Simulation summary

1. TiTaCo6 (space group P4/mmm), (100)-plane biaxial strain: +4.5%, cell clamped out of plane: DFT-LDA calculated band-gap energy 0.00 eV
2. K3BiNb2O9 (space group P4mm), +3.6% (001) biaxial strain: BLYP calculated band-gap energy 0.00 eV
3. hexagonal boron nitride, under uniaxial strain of +2.4% in the [11-20] direction, other dimensions fixed: HSE06@PBE calculated band-gap energy 4.65 eV; vs expt.: unstrained BN (hexagonal, P63/mmc): band gap = 6.4 eV (approximate)
4. HfSnS4 (space group P3m1), -2% (0001) biaxial strain: PBE0 calculated band-gap energy 2.52 eV
5. MnB2 (manganese diboride) (space group P6/mmm), -1.2% (11-20) biaxial strain: optB88-vdW (remark: not the ground state) calculated band-gap energy 0.00 eV; vs expt.: unstrained MnB2 (P6/mmm): band gap = 0 eV (a metal, no gap)
6. SiO2 (silicon(IV) oxide) (space group P6_322): PBE+D3 calculated band-gap energy 5.45 eV; vs expt.: SiO2 (amorphous): band gap = 8.8 eV (photoconductivity threshold taken as the gap)
7. WO3 (space group Pm-3m): GW (G₀W₀@PBE) calculated band-gap energy 1.08 eV; vs expt.: WO3 (P21/c): band gap = 2.75 eV
8. Pb2ScTaO6 (lead scandium tantalum oxide) (space group P4/mmm): GW (G₀W₀@PBE) (remark: doubtful: the step to a band edge, which was taken from another method's bands, may not hold here) calculated band-gap energy 2.58 eV
9. Li4PCl (space group R-3m), -4.5% biaxial strain in the (0001) plane, other dimensions held: LDA (VWN) calculated band-gap energy 0.43 eV
10. cubic perovskite barium lithium fluoride, shear strain of +1.5% between the [110] and [001] directions: HSE06@PBE calculated band-gap energy 8.86 eV; vs expt.: unstrained LiBaF3 (Pm-3m): band gap = 9.8 eV
11. HfSiO4 (hafnium(IV) silicate) (space group Cmmm): HSE06@PBE calculated band-gap energy 3.78 eV; vs expt.: HfSiO4 (amorphous): band gap = 6.0 eV
12. wurtzite SiGe (space group P63mc), -2.4% biaxial strain in the (0001) plane: r2SCAN meta-GGA calculated band-gap energy 0.53 eV; vs expt.: Si0.5Ge0.5 (alloy, amorphous): optical gap = 1.45 eV (film, hydrogenated a-Si,Ge:H, about 50 at.% Ge, glow discharge, Tauc plot)
13. Li2TaNbO6 (space group I4mm), -0.75% (001) biaxial strain: GW (G₀W₀@PBE) calculated band-gap energy 3.70 eV
14. ordered Ta1.5Nb0.5O5 (space group Pm), shear strain of +4.5% between the [100] and [010] directions: HSE06@PBE calculated band-gap energy 4.00 eV
15. NbWSe3Te (space group P3m1), +2% (0001) biaxial strain: rev-vdW-DF2 calculated band-gap energy 0.00 eV
16. Hf2ZrTiO8 (space group C222): HSE06 hybrid DFT calculated band-gap energy 4.56 eV
17. Cd3SSe2 (space group P3m1): GGA-PBEsol calculated band-gap energy 0.54 eV
18. zinc-blende GaP (space group F-43m): HSE06 hybrid DFT calculated band-gap energy 2.26 eV; vs expt.: band gap = 2.3 eV (p-type)
19. Mg4PbSiO8 (space group F-43m): LDA (VWN) calculated band-gap energy 1.68 eV
20. W3ReS5Se3 (space group P3m1): HSE06 hybrid DFT calculated band-gap energy 0.00 eV
21. TaNb2WC4 (space group R3m): LAK calculated band-gap energy 0.00 eV
22. SnSSe, two-dimensional crystal: GGA-PBE (remark: doubtful: the gap is so narrow that the bands may be crossed or inverted) calculated band-gap energy 0.13 eV
23. TiNbCAl (space group R3m), with the lattice vectors of TiNbCSi: GGA-PBEsol calculated band-gap energy 0.00 eV
24. NaBiS2 (sodium bismuth disulfide) (space group R-3m), (0001)-plane biaxial strain: +1.6%, cell clamped out of plane: PW91 calculated band-gap energy 1.38 eV; vs expt.: NaBiS2 (alloy, Fm-3m): band gap = 1.4 eV (nanostructure, optical absorption)
25. GeSi5 (space group Imm2): GGA-PBE calculated band-gap energy 0.61 eV
26. CuNi (space group R-3m), with the lattice vectors of PdNi: rVV10 calculated band-gap energy 0.00 eV
27. SnSiO4 (space group Cmmm): HSE06 hybrid DFT calculated band-gap energy 4.01 eV
28. ordered Sc0.5In0.5N (space group P4/mmm), under uniaxial strain of -1% in the [001] direction: HSEsol calculated band-gap energy 1.73 eV
29. GaAl3P2As2 (space group Pm), +2% (001) biaxial strain: GLLB-SC calculated band-gap energy 2.28 eV
30. ordered HgS0.5Se0.5 (space group P-4m2), +0.5% (001) biaxial strain: GGA-PBE calculated band-gap energy 0.00 eV
31. Pb2ZrTiO6 (lead zirconate titanate 50/50) (space group P4mm): PBEsol0 (remark: doubtful: the step to a band edge, which was taken from another method's bands, may not hold here) calculated band-gap energy 4.08 eV
32. ordered Mg0.5Zn0.5Se (space group R3m), +1.5% (0001) biaxial strain: GLLB-SC calculated band-gap energy 2.89 eV